1. willemite-II Si3N4 (space group I-43d): r2SCAN+D3(BJ) calculated largest gap near E_F 4.760 eV, calculated HOMO-LUMO gap 4.760 eV [expt.: Si3N4 (amorphous): band gap 5.0 eV (approximate value)]
2. BiSb5Te9 (space group Cm, No. 8), two-dimensional (2D) nanosheet, 1-layer: r2SCAN+D3(BJ) ionization energy 5.13 eV
3. W2MoSi6 (space group Fmmm, No. 69), neutral Mo_Si defect (next to 3 Mo, 5 Si and 2 W), 27 atoms per supercell: DFT-PBEsol average outward displacement of the defect's nearest neighbors 0.018 angstrom, maximum host-atom displacement 0.042 angstrom
4. Zr3Ga2 (space group P4/mbm, No. 127): PET-MAD-S 1.6 (machine-learned potential) V/N 20.0 A^3/atom [expt.: volume 19.94 Å³/atom (diffraction)]